Calculations on Gd3Pt2AuIn3 (P-62m) (on the lattice of La3Pt2AuIn3) with PBEsol+SOC yield an average DOS within approximately ±0.2 eV of the Fermi level of 0.744 states/eV per atom, a maximum spin magnetic moment on a single atom of 6.752 Bohr magnetons and a maximum on-site orbital magnetic moment (absolute value) of 0.073 Bohr magnetons.
Calculations on Rh2 Si2 U1 (Fmmm) (+1.5% equibiaxial strain in (110)) with PBEsol+SOC yield a theoretical energy band gap of 0.00 eV.
With GGA-PBEsol, we obtain for Co2 Ni3 Pd2 (C2/m) a Co-site bond length averaged over the 12 nearest neighbours of 2.550 Å.
With SevenNet-l3i5 (machine-learned potential), we obtain for BaSrSc4O8 (P-31m) a min. optical phonon freq. at Γ (imag. as negative) of -47.78 cm-1.
Calculations on Bi1 In2 Ni1 Pd1 (P3m1) with GGA-PBEsol yield an average DOS within approximately ±0.2 eV of the Fermi level of 0.513 states/eV per atom.
Calculations on Ca2 O8 Si3 (C2/m) (-1% equibiaxial strain in (001)) with HSE yield a theoretical energy band gap of 6.40 eV.
With r²SCAN, we obtain for α-CsPbBr3 (uniaxial ε_[001] = -4.5%, ε_⊥ = 0) a hole effective mass (harmonic mean over directions) of 0.148 m_e, a strain-induced change in total energy of 16.09 meV per atom and a tension-positive uniaxial stress of -2.933 GPa. In the lab, unstrained CsPbBr3 (Pnma) shows a hole mass of 0.26 m_e (angle-resolved photoelectron spectroscopy).
With PET-OMat-S (machine-learned potential), we obtain for Si3NbC2N2 (R3m) a heat of formation of -0.06 eV/atom.
With HSE, we obtain for In1 N1 Zn1 (P4/nmm) (remark: doubtful: it includes the strain energy of another functional's geometry) a heat of formation of 0.40 eV/atom.
With r²SCAN, we obtain for Au2TaSe (R-3m) a heat of formation of 0.23 eV/atom.
Calculations on Sc3ZrAu2 (P4/mmm) with SOGGA11 yield a heat of formation of -0.57 eV/atom.
With r²SCAN, we obtain for Ge4Si3 (R3m) a heat of formation of 0.01 eV/atom.
Calculations on Hf1 Pd1 Si1 (Pnma) (under biaxial strain of +3% in the (001) plane, other dimensions fixed) with r²SCAN yield a strain-induced change in total energy of 34.22 meV per atom and a ⟨σ_∥⟩ (tension positive) of 10.65 GPa.
Calculations on As3 Sb1 Si2 Zn2 (C2) with r²SCAN (remark: without LO-TO splitting) yield a highest-frequency Γ mode without LO–TO splitting of 385 cm-1.
Calculations on SiS2 (C2/m) with rev-vdW-DF2 yield a heat of formation of -0.57 eV/atom. As measured, SiS2 (Ibam) has a formation enthalpy of -250.6 kJ/mol (298 K).
With HSE, we obtain for In3 Ir4 Sn3 (P2/m) a B_0 of 158 GPa.